First-principles data

With DFT-PBE, we obtain for Zn2SiO4 [I-42d] a B_0 of 133 GPa.
Calculations on tetragonal EuIr4In2Ge4 [I-42m, No. 121] with DFT-r2SCAN yield a B_0 of 149 GPa.
With r2SCAN+U, we obtain for FeB2O4 [I-4] a B_0 of 187 GPa.
With DFT-r2SCAN, we obtain for cubic Li2NiSi [F-43m, No. 216] a B_0 of 90 GPa.
Calculations on hexagonal Pd2HgSb2 [P6_3/mmc, No. 194] with r2SCAN+rVV10 yield a B_0 of 101 GPa.
With DFT-r2SCAN, we obtain for WC-type NbN [P-6m2] a B_0 of 332 GPa. When NbN (hexagonal epsilon-NbN, P63/mmc) is measured, the bulk modulus is 373.3 GPa (ceramic, 300 K, ultrasonic interferometry).
Calculations on rhombohedral Ca2AsCl [R-3m, No. 166] with DFT-r2SCAN yield a B_0 of 36 GPa.
Calculations on HfZrNi2P2 [P-3m1] with DFT-r2SCAN yield a B_0 of 191 GPa.
Calculations on BaCuZnAs2 [P4/nmm] with DFT-r2SCAN yield a B_0 of 58 GPa.
With DFT-PBE, we obtain for tetragonal HfCo2Ge2 [I4/mmm, No. 139] a B_0 of 167 GPa.
With DFT-r2SCAN, we obtain for ZrCo [Cmcm] a B_0 of 128 GPa. Experiment gives ZrCo (Pm-3m) a bulk modulus of 140 GPa (polycrystal, 296 K, ultrasonic).
Calculations on orthorhombic Sc2Se3 [Fddd, No. 70] with r2SCAN+rVV10 yield a B_0 of 54 GPa.
With r2SCAN+rVV10, we obtain for trigonal TlSc2O3Cl3 [P-3m1, No. 164] a B_0 of 46 GPa.
Calculations on orthorhombic Rb5Mn6F17 [Immm, No. 71] with r2SCAN+U yield a B_0 of 63 GPa.
With DFT-PBE, we obtain for GdPd2Sn [Fm-3m] a B_0 of 103 GPa.
With DFT-r2SCAN, we obtain for orthorhombic ScSi2 [Cmcm, No. 63] a B_0 of 94 GPa.
With r2SCAN+rVV10, we obtain for orthorhombic Au2HgP2 [Cmcm, No. 63] a B_0 of 87 GPa.
Calculations on monoclinic LuPt2Si2 [C2/m, No. 12] with DFT-r2SCAN yield a B_0 of 166 GPa.
Calculations on HfMo [Pm-3m] with DFT-PBE yield a B_0 of 161 GPa.
Calculations on La2AsTe [R-3m] with DFT-r2SCAN yield a B_0 of 63 GPa.
With DFT-r2SCAN, we obtain for FeB-type YPt a B_0 of 111 GPa.
Calculations on TeO2 [P21/c] with r2SCAN+rVV10 yield a B_0 of 39 GPa. Experimentally, TeO2 (tetragonal, P41212) has a bulk modulus of 47.35 GPa (298 K, adiabatic, Hill average from single-crystal constants, ultrasonic pulse).
With DFT-r2SCAN, we obtain for KLiO [P4/nmm] a B_0 of 44 GPa.
With r2SCAN+rVV10, we obtain for monoclinic HgB2O4 [P2_1/c, No. 14] a B_0 of 35 GPa.